DFT results

We ran r²SCANh on LaCoN$_3$ (space group C2/m, no. 12) and found that its calculated bandgap is 1.43 eV.

We ran r²SCAN+rVV10 on Mg$_8$Cd$_{16}$Zn$_7$CoSe$_{32}$ (space group I$\bar{4}$, no. 82) (remark: the magnetic order is undecided) and found that its net magnetization is 0.05 μB per atom.

We ran G0W0@r²SCAN on Sr$_2$Ti$_3$O$_8$ (space group C2/m, no. 12) (start: r²SCAN) and found that its smallest vertical quasi-particle gap at the G₀W₀ level with an r²SCAN reference is 5.18 eV and its smallest vertical gap minus band gap by single-shot GW on r2SCAN orbitals is 0.18 eV.

When NdCo2Ge2(103) (space group I4/mmm, #139) is calculated with r2SCAN, the workfunction is 4.11 eV.

When Co$_{23}$Rh$_{24}$PdAs$_{24}$ (space group Pm, no. 6) is calculated with r2SCAN (remark: the magnetic order is undecided), the net magnetization is 0.26 μB per atom.

We ran r2SCAN on Ag$_2$MgSnSe$_4$ (space group I$\bar{4}$2m, no. 121) and found that its bulk modulus B is 49 GPa.

When YSbS$_3$ (space group P2$_1$/c, no. 14) is calculated with G0W0 with spin-orbit coupling, the calculated bandgap is 2.33 eV.

We ran r2SCAN on Ti2CuN (space group P63/mmc) and found that its crystal density is 5.81 g/cm3, its decomposition energy ΔE$_d$ (compound minus competing phases) is 112 meV per atom, its cohesion energy is 5.50 eV per atom and its total DOS at the Fermi energy is 0.42 per eV per atom.

When Ti$_3$Ir$_3$Al$_2$(108) surface (space group P4/mmm, no. 123) is calculated with r2SCAN, the surface energy is 2.01 J/m².

When SiAs$_4$Se$_8$ (space group P1, no. 1) is calculated with r²SCAN+rVV10, the average volume per atom is 26.2 Å³ per atom.

When K$_7$Ca$_8$Bi$_8$ZnCl$_{48}$ (space group P1, no. 1) is calculated with HSEsol, the calculated bandgap is 1.52 eV.

We ran r2SCAN on V$_6$MnSi(210) surface (space group Pm$\bar{3}$, no. 200) (remark: on (210), O nearest to V, H to Mn) and found that its kinetic barrier to dissociation of surface-bound H$_2$O with the r2SCAN meta-GGA is 0.22 eV and its E$_{TS}$(H$_2$O dissociation, r²SCAN) is -0.847 eV.

We ran r2SCAN on La$_3$PbSn$_6$ (space group Cmmm, no. 65) and found that its heat of formation is -0.66 eV per atom.

We ran r2SCAN on W$_{17}$O$_{47}$ (space group P2/m, no. 10) and found that its bulk modulus B is 187 GPa.

When SrCuO2 (space group Cmcm) is calculated with r2SCAN, the net magnetization is 0.00 μB per atom.

We ran HSE06 on PbTiO$_4$ (space group I4$_1$md, no. 109) and found that its calculated minimum direct energy gap is 2.69 eV, its crystal density is 7.37 g/cm3 and its decomposition energy ΔE$_d$ (compound minus competing phases) is 91 meV per atom.

When the (10-1) surface of Na3BiO4 (space group P2/c) is calculated with r2SCAN, the E$_{vac}$ − E$_{VBM}$ is 5.52 eV.

We ran r2SCAN on LaYO$_3$ (space group Ibca, no. 73) and found that its net magnetization is 0.00 μB per atom.

We ran spin-polarised G0W0@r²SCAN on Ni2GeO4 (space group Fd-3m) (start: r²SCAN) and found that its lowest empty d level relative to the conduction band minimum (G0W0 on top of r²SCAN) is 0.86 eV.

We ran r2SCAN on Cd$_7$Pb$_2$ (space group R$\bar{3}$m, no. 166) and found that its crystal density is 8.90 g/cm3, its decomposition energy ΔE$_d$ (compound minus competing phases) is 44 meV per atom, its cohesion energy is 1.41 eV per atom and its total DOS at the Fermi energy is 0.26 per eV per atom.

When CeSbS (space group P4/nmm, no. 129) is calculated with r²SCAN+rVV10, the average volume per atom is 25.5 Å³ per atom.

When BaAl$_{11}$(210) surface (space group I4$_1$/amd, no. 141) is calculated with r2SCAN, the workfunction is 3.88 eV.

We ran r2SCAN on ErAgSn (space group P6$_3$mc, no. 186) (remark: 4f moments left out) and found that its net magnetization is 0.00 μB per atom.

We ran r2SCAN on a neutral molybdenum monovacancy (V$_\text{Mo}$) in LaMoO$_5$ (space group P2$_1$/c, no. 14) and found that its vacancy-induced change in total magnetic moment is 0.00 μB.

When Tl24MgZn7Cl40 (space group I-4m2) is calculated with HSEsol, the net magnetization is 0.00 μB per atom.

We ran the study of adsorption in HSE06+D4 (starting from r²SCAN's structures) on YMoO$_3$(100) surface (space group Pnma, no. 62) and found that its ΔE_H* (HSE06+D4) is -0.96 eV.

When Pt$_2$Cu(0001) surface (space group P$\bar{3}$m1, no. 164) is calculated with r2SCAN, the surface energy is 1.13 J/m².

When ScZr$_4$N$_6$ (space group C2/m, no. 12) is calculated with r2SCAN, the bulk modulus B is 208 GPa.

When Cd4ZnO5 (space group R3m) is calculated with HSE06, the calculated bandgap is 1.10 eV. As measured, Cd0.8Zn0.2O (alloy, Fm-3m) has an optical gap of 2.52 eV (film, Optical gap).

We ran r2SCAN on RbDyHgTe$_3$ (space group Cmcm, no. 63) (remark: no self-trapped carrier was found) and found that its self-trapped hole (STH) binding energy is 0.00 eV.

When Mg$_3$HfCu$_8$H (space group Cm, no. 8) is calculated with r2SCAN, the crystal density is 7.33 g/cm3, the cohesion energy is 3.58 eV per atom and the total DOS at the Fermi energy is 0.316 per eV per atom.

We ran r²SCAN+rVV10 on NiIn$_{31}$Te$_{16}$S$_{32}$ (space group Cm, no. 8) (remark: the magnetic order is undecided) and found that its max. atomic moment is 1.46 μB, its saturation magnetisation μ_0M_s is 0.01 T and its energetic preference for ferromagnetism over the lowest-lying alternative ordering is -1 meV per magnetic atom.